Formula	Symmetry	Case	Method	Remark	Result	measured
Pt$_9$FeTi$_2$	P4/mmm	-	HSE06	not the ground state	volume 15 Å³/atom	-
Pd$_2$Co$_3$	R$\bar{3}$m	opposite spins on successive (11$\bar{2}$0) layers	PBEsol	-	theoretical band gap 0.0 eV	-
AlAuLa	C2/m	-	r2SCAN	-	theoretical band gap 0.0 eV	-
Pt$_2$RhRu$_5$	P3m1	ε_[11$\bar{2}$0] = +1.5%, uniaxial	PET-OMAD-S (machine-learned potential)	-	volume 14 Å³/atom	-
Y$_2$SrCl$_8$	P4/mmm	-	HSE06	-	formation energy -2.4 eV/atom	-
MgCuS2	P3m1	-	LDA	-	elastic constant C13 61.75 GPa; elastic constant C33 105.9 GPa; elastic constant C44 2.23 GPa; Poisson's ratio (Hill average) 0.451	-
ReTi$_2$Se$_2$Te$_4$	P3m1	-	r2SCAN+rVV10	-	volume 26 Å³/atom	-
Mn$_4$Pt$_3$	R3	under an applied pressure of 15 GPa	HSE12s	not the ground state	net magnetic moment 2.6 μB/atom	-
PdPtCo$_2$Si$_2$	P$\bar{4}$m2	-	OFR2	-	density of states within about 0.2 eV of the Fermi level 0.544 states/eV per atom	-
LiSb$_3$O$_4$Br$_2$	Amm2	+2% biaxial (100) strain at constant perpendicular cell length	DD-RSH-CAM	-	theoretical band gap 3.0 eV	-
tritantalum pentanitride	Cmcm	ε_[100] = -1.5%, uniaxial	PBEsol	doubtful	hole mass (harmonic mean over directions) 0.513 m_e	-
Cu2ZnGeSe4	Pmn21	-	PBEsol	-	volume 21 Å³/atom	Cu2ZnGeSe4 (I-42m): volume = 21.73 Å³/atom (diffraction)
rhombohedral potassium metaniobate	-	(11$\bar{2}$0) plane strained biaxially by -3%	HSE06	-	theoretical band gap 3.5 eV	-
Hf$_2$OF$_5$	Immm	-	WC	-	density of states within about 0.2 eV of the Fermi level 0.394 states/eV per atom	-
In$_2$Al$_5$As$_6$Bi	R3m	-	PBEsol	-	formation energy -0.3 eV/atom	-
hexagonal tungsten silicide	-	-	HSE06	-	theoretical smallest direct gap 1.127 eV	-
Pd$_7$Pt	Cmmm	ε_[001] = +1.5%, uniaxial	r2SCAN	-	longest distance from Pd to its first shell of neighbours 2.786 Å; mean transverse strain -0.627 %	-
wolframite-type indium orthoniobate	-	ε_[100] = -1.6%, uniaxial	PBEsol	-	volume 12 Å³/atom	unstrained InNbO4 (P2/c): volume = 11.96 Å³/atom (diffraction)
plutonium	P2$_1$/m	-	PBEsol	doubtful	net magnetic moment 0.1 μB/atom	-
MgSbS$_2$I	C2/m	-	r2SCAN	-	formation energy -0.9 eV/atom	-
K2BiRuO6	Fm-3m	on the lattice of K2NbRuO6	MACE-MPA-0 (machine-learned potential)	-	shear modulus (Hill average) 70.61 GPa; Young's modulus (Hill average) 187.4 GPa; elastic constant C11 368.4 GPa; elastic constant C12 87.10 GPa; elastic constant C44 42.78 GPa; Poisson's ratio (Hill average) 0.327	-
SrP	C2/m	-	r2SCAN	doubtful	formation energy -1.0 eV/atom	-
CoV$_4$Nb	F$\bar{4}$3m	-	r2SCAN	doubtful	formation energy 0.2 eV/atom	-
Hf$_3$W$_2$C$_5$	R$\bar{3}$m	-	PET-OMat-S (machine-learned potential)	-	shear modulus (Hill average) 172.2 GPa; Young's modulus (Hill average) 426.9 GPa; elastic constant C11 483.4 GPa; elastic constant C12 159.9 GPa; elastic constant C13 176.2 GPa; elastic constant C33 471.9 GPa	-